First-principles data

| crystal | symmetry | case | method | remark | result | experimental value |
|---|---|---|---|---|---|---|
| Ca4Mn3Zn | Pmm2 | at 4.5 GPa | DFT-LDA | - | electronic density of states near the Fermi level (within about 0.2 eV) 1.059 states/eV per atom; spin polarisation of the electronic states near the Fermi level -45.07 %; largest local spin magnetic moment μ_spin 3.542 μB | - |
| ZrPtS4 | P2/m | -1% strain applied along the [001] axis | HSE06+D3 | - | volume per atom 21 Å³/atom | - |
| FrCsMnF5 | Pmmm | - | GGA-PBEsol | - | polycrystalline shear modulus in the Voigt-Reuss-Hill approximation 12.04 GPa; VRH Young's modulus 30.66 GPa; ω_max(Γ) of the simulation cell 546.4 cm^-1; largest local spin magnetic moment μ_spin 3.284 μB; Poisson's ratio (Voigt–Reuss–Hill average) 0.273; longitudinal wave speed c_L in a polycrystal 2.826 km s⁻¹ | - |
| Sn6GeSi5 | P3m1 | - | r2SCAN meta-GGA | - | volume per atom 27 Å³/atom | - |
| ZrTiNi2Si2 | P-4m2 | keeping the ZrTiPt2Si2 lattice | N12 | - | hole effective mass m_h* harmonically averaged over directions 0.857 m_e; polycrystalline shear modulus in the Voigt-Reuss-Hill approximation 60.83 GPa; VRH Young's modulus 144.4 GPa; C11 163.8 GPa; C12 27.45 GPa | - |
| cubic lanthanum scandate | - | - | GGA-PBEsol | - | volume per atom 13 Å³/atom | LaScO3 (Pnma): volume 13.31 Å³/atom (diffraction) |
| LiNbOsSn | F-43m | - | optB88-vdW | - | ΔE_f -0.3 eV per atom | - |
| WCu3 | P4/mmm | - | DFT-LDA | doubtful: it includes the strain energy of another functional's geometry | ΔE_f 0.2 eV per atom | - |